First-principles data

## Na2Be4(B2O5)(BO3)2 (P1)
revTPSS results
E_f: -2.5 eV per atom

## β-FeSe (P4/nmm, No. 129)
MS2 results
E_f: -0.3 eV per atom
experiment: formation enthalpy = -75.3 kJ/mol (298 K)

## rock-salt LaN (Fm-3m, No. 225)
HSE06+D3 results
E_f: -1.5 eV per atom
experiment: formation enthalpy = -71.5 kcal/mol (298 K)

## A15 Cr3Ga (Pm-3n, No. 223)
OFR2 results
E_f: 0.0 eV per atom
experiment: formation enthalpy = -47.2 kJ/mol, or -0.1223 eV/atom (powder, 298 K, direct synthesis calorimetry)

## CsSmCdSe3 (Cmcm, No. 63)
r2SCAN meta-GGA results
E_f: -1.6 eV per atom

## RbCuZrSe3 (Cmcm, No. 63)
r2SCAN0 results
E_f: -1.4 eV per atom

## KAl3(SO4)2(OH)6 (R-3m, No. 166)
B3LYP results
E_f: -2.0 eV per atom
experiment: formation enthalpy = -5169.7 kJ/mol (298.15 K)

## β-Na2S2 (P63/mmc)
optB86b-vdW results
E_f: -0.9 eV per atom
experiment: formation enthalpy = -398 kJ/mol (powder, 298.15 K, experimental value quoted from the National Bureau of Standards tables)

## Cs2HgSe2 (Pbam, No. 55)
r2SCAN meta-GGA results
E_f: -1.1 eV per atom

## BaSn5 (P6/mmm, No. 191)
r2SCAN, corrected for spin-orbit coupling results
E_f: -0.3 eV per atom

## chalcopyrite AgFeSe2
optB88-vdW results
E_f: -0.2 eV per atom

## LaAl (Cmcm, No. 63)
LAK results
E_f: -0.4 eV per atom

## YAu2 (I4/mmm, No. 139), on the r2SCAN structure
RPA results
E_f: -0.9 eV per atom
experiment: formation enthalpy = -253.8 kJ/mol (high-temperature direct synthesis calorimetry)

## Ba6BiB3S12 (P2_1/c, No. 14)
rev-vdW-DF2 results
E_f: -1.5 eV per atom

## PbBrF (P4/nmm, No. 129)
PBE0 results
E_f: -1.7 eV per atom

## α-Cd3P2 (P4_2/nmc, No. 137)
HSE06 hybrid DFT results
E_f: -0.1 eV per atom
experiment: formation enthalpy = -27.4 kcal/mol (298 K)